With PBEsol, we obtain for TaNbAs2P2 (Cm, No. 8) ([001] axis strained by +3%, remaining dimensions unchanged) an E_strained − E_unstrained of 12.35 meV atom⁻¹ and a uniaxial stress (+ tensile, − compressive) of 7.845 GPa. With WC, we obtain for Pb2SSe (Fd-3m) (remark: doubtful: it includes the strain energy of another functional's geometry) an energy relative to the R-3m ordering of 0.002 meV atom⁻¹. Calculations on Gd2O3 (P-3m1, No. 164) (lattice fixed to that of Y2O3) with PBEsol yield a lowest ω_opt(Γ) (< 0 if imaginary) of 109.5 1/cm. When LaMnSi2 (Cmcm) is measured, the net moment is 0.45 μB/atom (extrapolated to infinite field, at 4.2 K, by magnetic measurements, on a polycrystal). Calculations on LaMnSi2 (Cmcm, No. 63) with PBE yield a total magnetic moment per atom of 0.5 μB per atom. Calculations on Gd2CuO4 (I4/mmm) with r2SCAN+D3(BJ) yield a largest single-site spin moment (m_max) of 6.746 μB. Calculations on CrMoC2 (P4/mmm) with r2SCAN yield a K0 of 298 GPa. Calculations on TiO2 (P42/mnm, No. 136) (lattice fixed to that of SnO2) with PBE yield a nearest-neighbor distance averaged over all atoms of 2.072 Å and an average distance from the Ti site to its 6 nearest neighbors of 2.090 Å. Calculations on GeNbAsO6 (P312, No. 149) with PBE yield a CBM effective mass of 0.61 m₀. Calculations on Pb2HfZrO6 (R3m, No. 160) (at a pressure of 3 GPa) with PBE yield a direction-averaged hole mass mh (harmonic mean) of 0.837 m₀. Calculations on Pd3Ni3GeSi2 (P-6, No. 174) with PBEsol yield an a-axis length of 6.150 Å, a lattice parameter c of 3.462 Å, a ρ_calc of 9.139 g/cm³ and a nearest-neighbor distance averaged over all atoms of 2.368 Å. With SCAN, we obtain for HfSn3O8 (P2/m, No. 10) (lattice fixed to that of HfTi3O8) a calculated lowest direct band-gap energy E_dir of 3.348 eV. With PBE, we obtain for a nanosheet of WSSe a ΔEf of -0.4 eV atom⁻¹. Experiment gives unstrained SrTiO3 (cubic perovskite, Pm-3m) a band gap of 3.2 eV. Calculations on cubic SrTiO3 (Pm-3m) (+0.8% biaxial strain in the (110) plane) with GW (G0W0 from PBE) yield a calculated energy band gap of 3.2 eV. With LDA, we obtain for TaCu (P4/nmm) a mean density of states in a window of roughly ±0.2 eV centred on EF of 0.928 states/eV per atom and an average band velocity magnitude at EF of 3.092 10⁵ m/s. Calculations on antiperovskite Ti3AlN (at a pressure of 3 GPa) with PBEsol yield a lowest ω_opt(Γ) (< 0 if imaginary) of 125.2 1/cm. With PET-MAD-S 1.6+D3(BJ) (machine-learned potential), we obtain for Hg2SeTe (R3m) a second-order elastic constant C44 of 10.46 GPa, a νH of 0.377, a polycrystalline longitudinal elastic wave velocity vl of 2.740 km/s, a transverse elastic wave velocity in the polycrystal of 1.216 km/s and a Debye temperature (elastic) of 128.6 K. With PBEsol, we obtain for CaGeS2 (R-3m, No. 166) a lowest ω_opt(Γ) (< 0 if imaginary) of 71.97 1/cm. With PBE, we obtain for K2Na2H4SeS3 (Cm, No. 8) a direction-averaged hole mass mh (harmonic mean) of 0.967 m₀. Calculations on MnCr2CoB2 (Cm, No. 8) with PET-OMat-S (machine-learned potential) (remark: without LO-TO splitting) yield an ω_max(Γ) of 603 1/cm. Calculations on H2SeO4 (P212121, No. 19) ([010] axis strained by +1%, remaining dimensions unchanged) with r2SCAN+D3(BJ) (remark: doubtful) yield a direction-averaged hole mass mh (harmonic mean) of 4.637 m₀. With PBE, we obtain for Sn2GeSiO8 (Cmm2, No. 35) (-1% equibiaxial strain in (001)) an a-axis length of 6.421 Å, a unit cell dimension b of 6.437 Å, a lattice parameter c of 6.105 Å, a ρ_calc of 6.135 g/cm³, a nearest-neighbor distance averaged over all atoms of 1.885 Å and a shortest O–neighbor distance in the first coordination shell of 1.815 Å. With SevenNet-0 (machine-learned potential), we obtain for Cd2AgSn2 (I41/amd, No. 141) a lowest ω_opt(Γ) (< 0 if imaginary) of -25.36 1/cm. With PET-OMat-S (machine-learned potential), we obtain for ordered Ga0.5Al0.5N (P3m1, No. 156) (-1.5% equibiaxial strain in (11-20)) an E_strained − E_unstrained of 6.177 meV atom⁻¹ and an avg. in-plane stress (+ = tension) of -5.853 GPa. With SevenNet-0 (machine-learned potential), we obtain for Hf2ZrNbO8 (R3m, No. 160) a mean atomic volume of 11 Å3/atom.